* B2 MnPt: SevenNet-l3i5 (machine-learned potential) (remark: not the ground state) volume 15.3 Å³/atom; vs lab value: MnPt (P4/mmm): volume = 14.66 Å³/atom (diffraction)
* WSnO<sub>5</sub> (space group Pm, no. 6): PET-OMAD-S (machine-learned potential) volume 13.6 Å³/atom
* TaFeS<sub>4</sub> (space group P-6m2, no. 187), +4.5% (0001) biaxial strain: rev-vdW-DF2 volume 18.9 Å³/atom
* Ba2CuS3 (space group P-6): SevenNet-0 (machine-learned potential) volume 35.6 Å³/atom
* Ru<sub>3</sub>WO<sub>8</sub> (space group C2/m, no. 12), -4.5% (010) biaxial strain: PET-OMAD-S (machine-learned potential) volume 10.5 Å³/atom
* hcp Mg, +1.5% (10-10) biaxial strain: MEAM (force field) volume 23.6 Å³/atom; vs lab value: unstrained Mg (P63/mmc): volume = 23.79 Å³/atom (diffraction)
* 6H-SiC, starting from the P63mc structure: r2SCAN volume 10.4 Å³/atom; vs lab value: volume = 10.36 Å³/atom (6-layer polytype, diffraction)
* SnC (space group P6<sub>3</sub>mc, no. 186), starting from the P63mc structure: r2SCAN+rVV10 volume 16.0 Å³/atom
* polarite (PdBi): PBEsol volume 20.9 Å³/atom; vs lab value: volume = 20.90 Å³/atom (diffraction)
* NiAs-type MnSe, -2% (0001) biaxial strain: PBEsol volume 17.2 Å³/atom; vs lab value: unstrained MnSe (P63mc): volume = 24.70 Å³/atom (diffraction)
* Ti<sub>4</sub>MgO<sub>8</sub> (space group R-3m, no. 166), +0.8% (0001) biaxial strain: PBEsol volume 11.2 Å³/atom
* orthorhombic WTe<sub>2</sub>, -1.2% (001) biaxial strain: rev-vdW-DF2 volume 25.8 Å³/atom